{"compound": "GaN₂Sc", "space_group": "R3m", "method": "MS1", "theoretical min. direct gap [eV]": 2.301}
{"compound": "MgSe₂Zn", "space_group": "P3m1", "method": "DFT-PBEsol", "direction-averaged hole mass mh (harmonic mean) [m0]": 0.344, "isotropic shear modulus μ (Hill approximation) [GPa]": 19.20, "E_VRH [GPa]": 51.60, "single-crystal elastic constant C11 [GPa]": 82.42, "single-crystal elastic constant C12 [GPa]": 43.37}
{"compound": "Ga₅P₄Sb", "space_group": "Cm", "method": "HSEsol", "remark": "doubtful", "direction-averaged hole mass mh (harmonic mean) [m0]": 0.222}
{"compound": "AlIn₇N₄P₄", "space_group": "P3m1", "method": "PET-OMat-S (machine-learned potential)", "remark": "without LO-TO splitting", "top zone-centre optical mode [cm^-1]": 527}
{"compound": "AcLuS₃", "space_group": "Cmcm", "method": "DFT-PBEsol", "lowest q = 0 optical phonon frequency ν_opt (minus sign if imaginary) [cm^-1]": 53.60}
{"compound": "Mg₂SSe₂Zn", "space_group": "Cmc2₁", "method": "DFT-r2SCAN", "formation energy per atom [eV per atom]": -1.31}
{"compound": "CsVS3", "space_group": "C2221", "method": "M06-SX", "theoretical min. direct gap [eV]": 0.519}
{"compound": "Cs₂GeP₂", "space_group": "Ibam", "system": "-1.2% equibiaxial strain in (100)", "method": "DFT-PBEsol", "average volume per atom [Å^3/atom]": 32.7}
{"compound": "Y2AuZn", "space_group": "P4/mmm", "method": "DFT-r2SCAN", "formation energy per atom [eV per atom]": -0.67}
{"compound": "AlBGa₂N₃Sb", "space_group": "Pm", "system": "in the Ga₂BAlN₃As lattice", "method": "PBEsol+D3(BJ)", "DOS within ~0.2 eV of EF [states/eV per atom]": 0.062}
{"compound": "MnGa2Se4", "space_group": "I-4", "expt.": "volume 24.76 Å³/atom (diffraction)", "method": "DFT (LDA)", "average volume per atom [Å^3/atom]": 23.4}
{"compound": "Te₂Ti", "space_group": "Fd3̄m", "method": "DFT-PBEsol", "remark": "without LO-TO splitting", "top zone-centre optical mode [cm^-1]": 256}
{"compound": "Na2PdClBr3", "space_group": "Amm2", "method": "r2SCAN+SOC", "theoretical min. direct gap [eV]": 1.001}
{"compound": "MgPd₅", "space_group": "Cmmm", "system": "under 4.5 GPa", "method": "DFT-r2SCAN", "maximum first-shell bond length around palladium [Å]": 2.777, "change in cell volume [%]": -2.630}
{"compound": "LaNiO2", "space_group": "P4/mmm", "system": "-1.6% biaxial strain in the (001) plane", "method": "DFT-HSE06", "remark": "doubtful", "average volume per atom [Å^3/atom]": 12.8}
{"compound": "In5Ga2P5As2", "space_group": "R3m", "system": "-1.5% biaxial strain in the (0001) plane", "method": "DFT-HSE06", "strain perpendicular to the (0001) plane [%]": 0.814}
{"compound": "In4P3As", "space_group": "R-3m", "method": "DFT-HSE06", "average volume per atom [Å^3/atom]": 21.1}
{"compound": "AlGa₂InP₄", "space_group": "P4̄2m", "system": "+0.5% equibiaxial strain in (001)", "method": "DFT-r2SCAN", "strain perpendicular to the (001) plane [%]": -0.462}
{"compound": "BaNa₂Sb₂Sr", "space_group": "P4̄m2", "method": "PET-OMAD-S (machine-learned potential)", "remark": "without LO-TO splitting", "top zone-centre optical mode [cm^-1]": 150}
{"compound": "Mn₂S₆Zr", "space_group": "P3̄m1", "method": "DFT-r2SCAN", "maximum site-projected spin moment [μ_B]": 3.309}
{"compound": "chalcopyrite BeGeN₂", "method": "DFT-PBEsol", "Debye temperature from elastic constants [K]": 846.0}
{"compound": "TaNb3C2Sb2", "space_group": "P3m1", "method": "HSE12+SOC", "DOS within ~0.2 eV of EF [states/eV per atom]": 0.324}
{"compound": "GeMgN₂", "space_group": "I4̄2d", "expt.": "GeMgN2 (Pna21): band gap 4.28 eV (film, optical transmittance)", "method": "DFT (LDA)", "theoretical band gap [eV]": 2.67}
{"compound": "Pt₃SiSn₂Ti₃", "space_group": "P3m1", "method": "DFT-PBEsol", "remark": "without LO-TO splitting", "top zone-centre optical mode [cm^-1]": 319}